DFT results

Crystal & Space group & System & Functional & V/N [Å³/atom] & expt. \\
\hline
halite (NaCl) & - & 4 GPa & AM05 & 20 & NaCl (Fm-3m) at ambient pressure: volume 22.43 Å³/atom (298 K, diffraction) \\
Rb & Im-3m & - & MACE-MPA-0 (machine-learned potential) & 88 & volume 88.56 Å³/atom (90 K, diffraction) \\
TiAl & P$\bar{3}$m1, No. 164 & - & DFT (LDA) & 16 & - \\
ordered Sn$_{0.25}$Si$_{0.75}$ & Fmm2, No. 42 & (001) in-plane biaxial strain of +0.5% & DFT (r2SCAN) & 25 & - \\
Li3Sb & Fm-3m & +0.5% uniaxial strain along [111] & revTPSS & 17 & unstrained Li3Sb (Fm-3m): volume 17.64 Å³/atom (diffraction) \\
anatase TiO2 & I41/amd & at 5 GPa & Buckingham (force field) & 11 & TiO2 (I41/amd) at ambient pressure: volume 11.17 Å³/atom (diffraction) \\
gray tin (Sn) & - & -1% [111] uniaxial strain & DFT (r2SCAN) & 35 & unstrained Sn (Fd-3m): volume 34.19 Å³/atom (diffraction) \\
RbN$_3$ & P4/mmm, No. 123 & (100) in-plane biaxial strain of -1.5% & DFT (r2SCAN) & 19 & - \\
Ba$_4$Se$_3$O & Pm$\bar{3}$m, No. 221 & - & DFT (PBE) & 34 & - \\
ordered Sn$_{0.75}$Ge$_{0.25}$O$_2$ & Immm, No. 71 & - & rigid-ion Morse (force field) & 11 & - \\
CaCu5-type YCu$_5$ & P6/mmm, No. 191 & - & DFT (PBEsol) & 14 & volume 14.81 Å³/atom (diffraction) \\
half-Heusler VFeSb & - & 6 GPa & BLYP & 16 & - \\
CaMg2As2 & P-3m1 & - & r2SCAN+D4 & 23 & volume 23.26 Å³/atom (diffraction) \\
rock-salt SrO & - & (111) in-plane biaxial strain of +0.5% & DFT (PBEsol) & 17 & unstrained SrO (Fm-3m): volume 17.18 Å³/atom (diffraction) \\
CaMg$_2$Bi$_2$ & P$\bar{3}$m1, No. 164 & 4 GPa & PET-OMAD-S (machine-learned potential) & 27 & CaMg2Bi2 (P-3m1) at ambient pressure: volume 29.76 Å³/atom (diffraction) \\
antifluorite Na2Se & Fm-3m & - & PET-MAD-S 1.6 (machine-learned potential) & 26 & volume 26.31 Å³/atom (diffraction) \\
wulfenite (PbMoO4) & I41/a & - & DFT (LDA) & 14 & volume 14.88 Å³/atom (diffraction) \\
TaSb$_2$ & C2/m, No. 12 & - & DFT (LDA) & 22 & - \\
CaCd$_2$Sb$_2$ & P$\bar{3}$m1, No. 164 & - & PET-OMAD-S (machine-learned potential) & 28 & volume 28.44 Å³/atom (diffraction) \\
wurtzite InN & P6$_3$mc, No. 186 & - & DFT (PBE) & 17 & volume 15.39 Å³/atom (diffraction) \\
RhAg & P3m1 & - & DFT (LDA) & 15 & - \\
ordered Cd$_{0.5}$Zn$_{0.5}$Te & P$\bar{4}$m2, No. 115 & - & PET-OMAD-S (machine-learned potential) & 31 & - \\
zincite (ZnO) & - & (0001) in-plane biaxial strain of +1.2% & SevenNet-l3i5 (machine-learned potential) & 13 & unstrained ZnO (P63mc): volume 11.90 Å³/atom (293 K, diffraction) \\
TiRuAgAl & I$\bar{4}$m2, No. 119 & - & RPBE & 16 & - \\
body-centered cubic V & - & (001) in-plane biaxial strain of +0.5% & PET-MAD-S 1.6 (machine-learned potential) & 14 & unstrained V (Im-3m): volume 13.86 Å³/atom (diffraction) \\
L10 PtZn & P4/mmm & at 7.5 GPa & PET-OMAD-S (machine-learned potential) & 13 & PtZn (P4/mmm) at ambient pressure: volume 14.40 Å³/atom (diffraction) \\
w-AlN & - & (0001) in-plane biaxial strain of +2% & DFT (r2SCAN) & 11 & unstrained AlN (P63mc): volume 10.43 Å³/atom (diffraction) \\
L21 NbRu$_2$Al & - & - & DFT (LDA) & 14 & volume 14.43 Å³/atom (diffraction) \\
HgTe & F-43m & at 4 GPa & PBEsol+D3(BJ) & 31 & HgTe (F-43m) at ambient pressure: volume 33.70 Å³/atom (diffraction) \\
CrB-type NiB & - & - & PET-MAD-S 1.6 (machine-learned potential) & 8 & volume 8.02 Å³/atom (diffraction) \\
cubic GaP & - & (001) in-plane biaxial strain of +0.5% & GFN1-xTB (tight binding) & 23 & unstrained GaP (F-43m): volume 20.24 Å³/atom (diffraction) \\
δ-AuSn & P63/mmc & +0.8% biaxial strain in the (11-20) plane & DFT (r2SCAN) & 23 & unstrained AuSn (P63/mmc): volume 22.35 Å³/atom (diffraction) \\